Simulation summary

Formula  Symmetry  System  Theory  Driving force to decompose in water at pH 7 and 1.23 V [eV per atom]  Share of its atoms other than O and H that dissolve or leave as gas at pH 7 and 1.23 V [%]  Volume of the solids with oxygen that it turns into at pH 7 and 1.23 V, over its own
PtGe2  Pnnm  pH: 7  a Pourbaix diagram (r²SCAN, with tabulated energies of ions and oxides)  3.63  67  0.6
Zn2Si2O11P2  C2  pH: 7  a Pourbaix diagram (r²SCAN, with tabulated energies of ions and oxides)  0.10  100  0.0